Simulation summary

We ran DFT (r2SCAN) on orthorhombic HfTaNbZrO₈ (Cmm2) and found that its lattice constant a is 6.856 Å, its lattice constant b is 6.872 Å, its lattice constant c is 6.260 Å, its density is 7.563 g/cm³, its mean distance to the nearest neighbour is 2.035 Å and its shortest distance from Ta to its first shell of neighbours is 2.010 Å. We ran DFT-PBE on monoclinic Sn₂HfGeN₄ (Cm) (under uniaxial strain of +1.5% in the [100] direction) and found that its lattice constant a is 9.674 Å, its lattice constant b is 5.883 Å, its lattice constant c is 5.328 Å, its density is 7.089 g/cm³, its mean distance to the nearest neighbour is 2.000 Å and its shortest distance from Hf to its first shell of neighbours is 2.035 Å. We ran DFT-PBEsol on orthorhombic Sn₅Ge₁₁ (Pmm2) (under biaxial strain of -0.75% in the (010) plane) and found that its lattice constant a is 4.176 Å, its lattice constant b is 16.93 Å, its lattice constant c is 5.909 Å, its density is 5.533 g/cm³, its mean distance to the nearest neighbour is 2.508 Å and its shortest distance from Sn to its first shell of neighbours is 2.614 Å. We ran DFT-PBE on monoclinic SiO₂ (silica) (Cc) (under uniaxial strain of +2% in the [010] direction) and found that its lattice constant a is 5.087 Å, its lattice constant b is 8.975 Å, its lattice constant c is 8.478 Å, its density is 2.062 g/cm³, its mean distance to the nearest neighbour is 1.622 Å and its shortest distance from O to its first shell of neighbours is 1.619 Å. In experiments on SiO2 (Cc), a = 18.54, b = 4.99, c = 23.83 Å (X-ray diffraction, on the paper's own axes). In experiments on unstrained SiO2 (tridymite (monoclinic), Cc), the density is 2.27 g/cm³. When MoRu3 (Imm2) (+1.5% uniaxial strain along [001]) is calculated with DFT-PBEsol, the lattice constant a is 2.705 Å, the lattice constant b is 8.582 Å, the lattice constant c is 4.776 Å, the density is 11.96 g/cm³, the mean distance to the nearest neighbour is 2.645 Å and the shortest distance from Ru to its first shell of neighbours is 2.643 Å. We ran DFT-PBEsol on tetragonal Pb₂ZnN₂ (I4/mmm) and found that its lattice constant a is 3.879 Å, its lattice constant c is 11.87 Å, its density is 9.445 g/cm³ and its mean distance to the nearest neighbour is 2.014 Å. When monoclinic MgZn₄O₅ (C2/m) is calculated with DFT (r2SCAN), the lattice constant a is 9.978 Å, the lattice constant b is 3.012 Å, the lattice constant c is 7.369 Å, the density is 6.304 g/cm³, the mean distance to the nearest neighbour is 2.116 Å and the β of the conventional cell is 119.5 °. We ran DFT-PBE on monoclinic LaY₂LuO₆ (Cm) (under biaxial strain of +1.5% in the (100) plane) and found that its lattice constant a is 13.36 Å, its lattice constant b is 3.598 Å, its lattice constant c is 6.862 Å, its density is 6.645 g/cm³, its mean distance to the nearest neighbour is 2.252 Å and its shortest distance from O to its first shell of neighbours is 2.186 Å.